DFT results

With vdW-DF-cx, we obtain for Hf$_2$RhNi (P4/mmm) an electronic DOS in a window of about ±0.2 eV centered on the Fermi energy of 0.961 states/eV per atom.

With PET-OMat-S (machine-learned potential), we obtain for Mn$_2$RhB$_2$ (Cmmm) a cell volume per atom of 9.8 A^3/atom.

Calculations on La$_2$ScInO$_6$ (R$\bar{3}$) with GGA-PBEsol yield an average electron effective mass of 2.79 m0.

Calculations on H3SBr (R3m) (+3% uniaxial strain along [1-100], other dimensions held) with rVV10 yield a lowest zone-centre optic mode frequency (negative when imaginary) of 103.8 cm-1.

Calculations on Ba$_3$SrHf$_2$Se$_4$S$_4$ (P1) with MVS yield a theoretical E$_g$ of 3.29 eV.

With LDA, we obtain for rock-salt magnesium selenide a cell volume per atom of 19.6 A^3/atom.

Calculations on Heusler MnIr$_2$Al (Fm$\bar{3}$m) with GGA-PBEsol (remark: without LO-TO splitting) yield a highest optical phonon frequency at Γ of 322 cm-1.

With r²SCAN, we obtain for AlSbO4 (I-4) (remark: doubtful: two programs disagree under PBEsol) a mean Sb-site bond distance (CN = 4) of 1.866 angstrom.

Calculations on PtNi4 (I4/m) (-4.5% uniaxial strain along [110], other dimensions held) with r²SCAN yield an electronic DOS in a window of about ±0.2 eV centered on the Fermi energy of 1.114 states/eV per atom, a spin polarization P close to the Fermi level of -72.80 %, a largest local spin magnetic moment μ$_{spin}$ of 0.814 μ_B, an E$_{strain}$ of 29.04 meV per atom and a uniaxial stress (+ tensile, − compressive) of -19.08 GPa.

With HSE, we obtain for ordered CaSe$_{0.8}$Te$_{0.2}$ (I4/m) (ε$_{biax}$ = -1% in the (001) plane) a theoretical direct gap E$_g$,dir of 3.320 eV.

Calculations on LiO2Cl (C2/c) with MACE-MPA-0 (machine-learned potential) yield a cell volume per atom of 12.6 A^3/atom. In experiments on LiO2Cl (P42/ncm), the volume is 14.35 Å³/atom (293 K, diffraction).

With r2SCAN+rVV10, we obtain for BaBi$_2$Te$_4$ (R$\bar{3}$m) a lowest zone-centre optic mode frequency (negative when imaginary) of 25.24 cm-1.

With optB86b-vdW, we obtain for Al$_6$BAs$_7$ (R3m) (at the lattice parameters of Al$_6$BP$_7$) a theoretical E$_g$ of 0.66 eV.

Calculations on MgNa$_2$SnSSe$_3$ (Cm) with BEEF-vdW yield a formation energy from the elements of -0.94 eV atom⁻¹.

Calculations on Sc2CuAl3 (Cm) (on the lattice of Y2CuAl3) with r²SCAN yield an electron-phonon coupling constant λ of 0.607 and a 300 K electron mean free path of 3.239 nm.

Calculations on Ta$_2$MoN$_3$ (R32) (uniaxial ε_[0001] = +2%, ε$_⊥$ = 0) with r²SCAN yield a theoretical E$_g$ of 0.00 eV.